Calculated properties

bismuth selenobromide [P6$_{3}$mc], sheet, 4 layers
functional: rev-vdW-DF2
remark: doubtful
ionization potential: 6.68 eV

HfTi$_{2}$Si$_{3}$ [C2]
functional: PBEsol
V/N: 15.3 Å³/atom

Ag6Cu [R-3], (11-20) surface, 7.5 Å film
functional: r²SCAN
surface energy: 1.12 J/m^2

CrMnRh6 [P-6m2], neutral B interstitial, 24-atom cell, from the pure elements
functional: MACE-MPA-0 (machine-learned potential)
defect formation enthalpy ΔH$_{f}$: 0.67 eV

Hf$_{2}$ZrO(100) slab [Pnna], 8.3 Å film
functional: HSE06
WF: 3.43 eV

triclinic bismuth tantalate, Fe on the Ta site (FeTa) (site 2 of 2), 25% Fe
functional: AM05+U
net spin magnetic moment per cell: 5 μ_B
maximum local spin moment: 4.267 μ_B

ZrTi2Mn [P4/mmm], (110) surface, 4.2 Å film
functional: HSEsol
computed bandgap: 0.00 eV

Sr$_{6}$Pt$_{2}$Pd(10-10) slab [P-31m], 12.7 Å film
functional: r²SCAN
surface energy: 0.65 J/m^2

MgNi$_{2}$Cu$_{3}$ [P6/mmm]
functional: SCAN
near-Fermi-level density of states (DOS, window half-width ≈ 0.4 eV): 0.713 states/eV per atom

Cs4TeHI [I4mm], (100) surface, 5.6 Å film
functional: HSEsol
computed smallest valence-to-conduction band gap at the same k-point: 2.635 eV

WPd$_{2}$Pt$_{6}$ [Immm]
functional: PET-OMAD-S (machine-learned potential)
V/N: 14.9 Å³/atom

ordered AlSb$_{0.5}$As$_{0.5}$ [Cmmm]
functional: PBEsol
G$_{H}$: 20.55 GPa
Young's modulus (Voigt–Reuss–Hill average): 54.97 GPa
polycrystalline Poisson's ratio ν (Hill average): 0.337
H$_{V}$ (empirical estimate): 3.103 GPa
longitudinal acoustic velocity (polycrystalline average): 4.678 km s⁻¹
v$_{t}$ (polycrystal): 2.318 km s⁻¹

Nb2Mo3S7Se3, neutral S vacancy (site 6 of 7) in a sheet, 30-atom cell
functional: r²SCAN
remark: doubtful
WF: 6.05 eV

CaZn$_{2}$P$_{2}$(10-11) slab [P-3m1], 12.3 Å film
functional: vdW-DF2
ionization potential: 5.11 eV
experimental value: CaZn2P2 (P-3m1): ionisation energy 5 eV (powder, photoelectron yield spectroscopy)

HfSbTe [Immm]
functional: PBEsol
θ$_{D}$ from elastic constants: 271.6 K

Sr$_{4}$CuNi$_{3}$Ge$_{2}$Si$_{2}$ [Fmm2]
functional: r²SCAN
average distance d$_{avg}$ from Cu to the 4 nearest atoms: 2.384 angstrom